Formula	Space group	System	experiment	Functional	Remark	Result
AuCu2GaTe4	Pmm2	-	-	r2SCAN	-	average volume per atom 27.3 Å^3/atom
Au2Ca4O	P2_1/m, no. 11	-	-	r2SCAN	-	average volume per atom 26.2 Å^3/atom
CdPbSe2	I-42d, no. 122	-	-	r2SCAN	doubtful: the cell is unstable against strain in DFT	single-crystal elastic constant C11 50.85 GPa; single-crystal elastic constant C12 41.11 GPa; single-crystal elastic constant C13 38.76 GPa; single-crystal elastic constant C33 38.76 GPa; single-crystal elastic constant C44 -2.15 GPa
Sn4AlLi3La2	P-4m2, no. 115	-	-	LDA	-	calculated electronic band gap 0.00 eV
P	Pa-3, no. 205	at 3 GPa	-	HSE06+D3(BJ)	doubtful	DOS near EF (about ±0.4 eV) 0.236 states/eV per atom
Mg2HfBiO6	R3	-	-	PBEsol	-	E_f -2.50 eV atom⁻¹
SnTe	P6_3/mmc, no. 194	on the lattice of PbTe	unstrained SnTe (Fm-3m): Poisson's ratio = 0.267 (isotropic average of measured elastic constants), longitudinal speed of sound = 3.23 km/s (298 K), transverse speed of sound = 1838 m/s, Debye temperature = 130 K (calorimetric, specific heat)	PET-MAD-S 1.6 (machine-learned potential)	-	single-crystal elastic constant C44 26.79 GPa; Poisson's ratio (Hill) 0.239; aggregate compressional wave velocity VP 3.092 km/s; polycrystalline transverse sound velocity 1.811 km/s; θD^el 182.0 K
CuLaGe	P6_3/mmc, no. 194	-	-	PBEsol	-	E_f -0.67 eV atom⁻¹
Zn2Sb2O7	C2/m, no. 12	+2.4% uniaxial strain along [001]	-	PBEsol	-	calculated min. direct gap 1.778 eV
Ba3As2S8	P-3m1, no. 164	+1.5% biaxial strain in the (0001) plane	-	r2SCAN	-	lattice parameter a 6.883 Å; c 8.788 Å; volumetric mass density 3.769 g/cm3; average nearest-neighbor distance ⟨dNN⟩ 2.381 Å; shortest Ba–neighbor distance in the first coordination shell 3.031 Å; longest center-to-vertex distance in the Ba coordination polyhedron 3.628 Å
Al6Nb	C2/m, no. 12	-	-	PET-OMAD-S (machine-learned potential)	-	B0 94 GPa
Hg4Mg3Se2Te5	R3m, no. 160	-1.6% uniaxial strain along [0001]	-	HSE06	-	calculated electronic band gap 0.61 eV
wurtzite InSb	-	-	InSb (F-43m): volume = 33.85 Å³/atom (diffraction)	AM05	-	average volume per atom 35.4 Å^3/atom
SnSiN2	Ima2	at 5 GPa	-	PBEsol	-	average electron effective mass 0.30 m0
In4AuAg2	C2/m, no. 12	-	-	AM05	-	calculated electronic band gap 0.00 eV
C4H5NO4Te	P-1, no. 2	-	-	rVV10	-	lowest Γ-point phonon frequency excluding acoustic modes (imaginary reported as negative) 59.16 cm⁻¹